DFT results

| crystal | space group | functional | mean atomic volume [Å³/atom] | lab value |
|---|---|---|---|---|
| SrSnSeS | I-4m2 | vdW-DF3-opt2 | 27.4 | - |
| CaLuRhPt | F$\bar{4}$3m, no. 216 | r²SCAN | 19.4 | - |
| RePt6Cu2 | P-3m1 | r2SCAN+rVV10 | 14.3 | - |
| DyWN$_2$ | C2/m, no. 12 | r²SCAN | 15.1 | - |
| BaEuSiO$_4$ | Pnma, no. 62 | r²SCAN | 14.7 | - |
| Lu$_2$HgO$_2$Cl$_4$ | P$\bar{3}$m1, no. 164 | r²SCAN | 21.4 | - |
| SrCuBi | P63/mmc | r²SCAN | 27.7 | - |
| pyrite-type osmium dioxide | - | r²SCAN | 9.7 | OsO2 (P42/mnm): volume 10.75 Å³/atom (diffraction) |
| TcPt8 | I4/mmm | r²SCAN | 15.2 | - |
| SrPd$_2$Cu$_3$ | P6/mmm, no. 191 | PBEsol | 16.4 | - |
| BiSb | I4mm | vdW-DF-cx | 30.9 | - |
| Cs$_3$RbKI$_5$ | P4mm, no. 99 | r2SCAN+rVV10 | 44.0 | - |